First-principles data

Within PBEsol, TiZrN2 (C2/m) (+1.6% uniaxial strain along [010]) is found to have a V/N of 10.7 A^3/atom.
Within vdW-DF, Li3WO3H3 (R3) is found to have a V/N of 10.7 A^3/atom.
Within PBEsol, Nb2O5 (C2/m) (remark: doubtful: a label or description may not fit the structure that was computed) is found to have a V/N of 17.5 A^3/atom. Experiment gives Nb2O5 (C2/c) a volume of 11.91 Å³/atom (diffraction).
Within HSE06, Mo2Cr3C2 (C2/m) (+2.4% strain applied along the [100] axis) is found to have a V/N of 10.3 A^3/atom.
Ba3SiS4O (R3m) was studied in PET-OMAD-S (machine-learned potential), where its V/N equals 27.2 A^3/atom.
GaAl2P3 (Cc) (+2% strain applied along the [100] axis) was studied in SevenNet-0 (machine-learned potential), where its V/N equals 21.0 A^3/atom.
Rb2NaCoH6 (P-3m1) was studied in PBEsol, where its V/N equals 16.3 A^3/atom.
Co2Au2GaSb (P-6m2) was studied in MACE-MPA-0 (machine-learned potential), where its V/N equals 15.7 A^3/atom.
gamma-MoC (P-6m2) (-2% strain applied along the [1-100] axis) was studied in r2SCAN, where its V/N equals 10.2 A^3/atom.
Within rVV10, C6Cl2N2S4 (P21/c) (P = 8 GPa) is found to have a V/N of 13.3 A^3/atom. In experiments on C6Cl2N2S4 (P21/c) at ambient pressure, the volume is 16.90 Å³/atom (293 K, diffraction).
rock salt VC was studied in PBEsol, where its V/N equals 8.8 A^3/atom. In the lab, it shows a volume of 9.14 Å³/atom (diffraction).
C12H12N2Te2 (P-1) was studied in r2SCAN+D3(BJ), where its V/N equals 11.3 A^3/atom. Measurements on it find a volume of 11.63 Å³/atom (93 K, diffraction).
YPd4Cu2Si (R-3m) was studied in PET-OMat-S (machine-learned potential), where its V/N equals 15.5 A^3/atom.
Within r2SCAN, ordered W0.5Mo2.5Al (P-4m2) is found to have a V/N of 15.2 A^3/atom.
Mg4RhPd2Ag (R-3m) was studied in vdW-DF3-opt2, where its V/N equals 16.0 A^3/atom.
Within EAM (force field), C14 TaCo2 (P63/mmc) (+4.5% uniaxial strain along [11-20]) is found to have a V/N of 13.2 A^3/atom. When unstrained TaCo2 (Fd-3m) is measured, the volume is 12.59 Å³/atom (diffraction).
TiW7 (P4/mmm) was studied in r2SCAN, where its V/N equals 15.9 A^3/atom.
Within rev-vdW-DF2, ordered GeSe0.25Te0.75 (Pm) (+0.8% strain applied along the [100] axis) is found to have a V/N of 27.0 A^3/atom.
B2 MgO (P = 8 GPa) was studied in MACE-MPA-0 (machine-learned potential), where its V/N equals 8.6 A^3/atom. In the lab, MgO (Fm-3m) at ambient pressure shows a volume of 9.33 Å³/atom (298 K, diffraction).
Within HSE06, RuRhCo2Al4 (I4/mmm) ((001) in-plane biaxial strain of +0.75%) is found to have a V/N of 12.3 A^3/atom.
Within SevenNet-l3i5 (machine-learned potential), La2Ni4AuSi3 (P-4m2) is found to have a V/N of 16.6 A^3/atom.
Within PET-OMat-S (machine-learned potential), TiNb3Ga4 (Pmm2) is found to have a V/N of 16.7 A^3/atom.
TlSe-type In0.5Ga0.5Se was studied in PET-OMat-S (machine-learned potential), where its V/N equals 26.8 A^3/atom.
Within PET-OMat-S+D3(BJ) (machine-learned potential), ordered Mg0.4Hg0.2Zn0.4Te (I-4m2) is found to have a V/N of 31.4 A^3/atom.
Within OFR2, Pd7In (I4/mmm) is found to have a V/N of 15.1 A^3/atom.
Mn6GaGe (P4/mmm) was studied in HSE06 (remark: doubtful), where its V/N equals 16.3 A^3/atom.
Within SCAN+rVV10, AgSb2S4 (R-3m) is found to have a V/N of 22.1 A^3/atom.
GeI3 (R-3) was studied in HSE06+D3, where its V/N equals 46.6 A^3/atom.
Within MACE-MPA-0+D3(BJ) (machine-learned potential), C6H8N10O10 (P-1) (P = 6 GPa) is found to have a V/N of 8.6 A^3/atom. Measurements on C6H8N10O10 (P-1) at ambient pressure find a volume of 10.11 Å³/atom (173 K, diffraction).
Within PBEsol, Zr5TaGe4 (P4/m) is found to have a V/N of 18.4 A^3/atom.
CrB-type LaGa (Cmcm) was studied in HISS, where its V/N equals 28.5 A^3/atom.
Ni3InSnS2 (R-3m) was studied in PET-MAD-S 1.6 (machine-learned potential), where its V/N equals 16.1 A^3/atom.